Calculated properties

rhombohedral calcium bismuth oxide Ca3BiO6 (R-3, no. 148) / r2SCAN meta-GGA / average volume per atom: 15.2 Å³/atom
BaSrMgP2 (Cmc21) / r2SCAN+rVV10 / average volume per atom: 28.3 Å³/atom
tetragonal rubidium tin telluride RbSnTe2 (I4/mcm, no. 140) / r2SCAN+rVV10 / average volume per atom: 36.1 Å³/atom
GdAlO3 perovskite / r2SCAN meta-GGA / average volume per atom: 10.4 Å³/atom; vs experiment: volume 10.38 Å³/atom (295 K, diffraction)
orthorhombic strontium titanium oxide Sr2Ti3O8 (Cmm2, no. 35) / HSE06 hybrid DFT / average volume per atom: 11.8 Å³/atom
hexagonal BaSnGe3O9 (P-6c2, no. 188) / r2SCAN meta-GGA / average volume per atom: 15.3 Å³/atom; vs experiment: volume 15.04 Å³/atom (diffraction)
orthorhombic manganese cobalt boride MnCoB (Fmmm, no. 69) / r2SCAN meta-GGA / average volume per atom: 9.1 Å³/atom
tetragonal Ag2AlBSe4 (I-4, no. 82) / r2SCAN+rVV10 / average volume per atom: 21.5 Å³/atom
orthorhombic copper tantalum sulfide CuTaS3 (Pnma, no. 62) / HSE06+D3 / average volume per atom: 18.7 Å³/atom; vs experiment: volume 19.80 Å³/atom (diffraction)
hexagonal Lu-Fe compound LuFe2 (P63/mmc, no. 194) / r2SCAN meta-GGA / average volume per atom: 15.8 Å³/atom
tetragonal Ni-Au compound NiAu3 (P4/mmm, no. 123) / r2SCAN+rVV10 / average volume per atom: 15.5 Å³/atom
monoclinic Cu3TaTeSe2S (Cm, no. 8) / r2SCAN+rVV10 / average volume per atom: 22.5 Å³/atom
Sn(SeO3)2 (P21/c) / r2SCAN meta-GGA / average volume per atom: 16.7 Å³/atom
HfIn (R-3m) / r2SCAN meta-GGA / average volume per atom: 22.2 Å³/atom
monoclinic Ge5Te6 (C2/m, no. 12) / r2SCAN+D4 / average volume per atom: 27.0 Å³/atom
orthorhombic MgGeN2 (Pna21, no. 33) / r2SCAN+rVV10 / average volume per atom: 11.7 Å³/atom
orthorhombic K-Pt-Pb compound KPtPb4 (Immm, no. 71) / r2SCAN meta-GGA / average volume per atom: 35.2 Å³/atom
orthorhombic YSI (Pmmn, no. 59) / rev-vdW-DF2 / average volume per atom: 33.8 Å³/atom
tetragonal scandium titanium nitride Sc2Ti2N3 (I4/mmm, no. 139) / r2SCAN meta-GGA / average volume per atom: 11.9 Å³/atom
monoclinic Ti9GeO20 (C2/m, no. 12) / r2SCAN meta-GGA / average volume per atom: 10.3 Å³/atom
cubic Nb3Sn / r2SCAN meta-GGA / average volume per atom: 18.7 Å³/atom; vs experiment: volume 18.49 Å³/atom (diffraction)
NaAg3O2 (Ibam) / r2SCAN meta-GGA / average volume per atom: 15.8 Å³/atom; vs experiment: volume 16.00 Å³/atom (diffraction)
orthorhombic barium chromium oxide Ba3CrO6 (Cmc21, no. 36) / r2SCAN meta-GGA / average volume per atom: 20.2 Å³/atom
monoclinic ordered Mg0.75Zn0.25O (Cm, no. 8) / r2SCAN+rVV10 / average volume per atom: 11.7 Å³/atom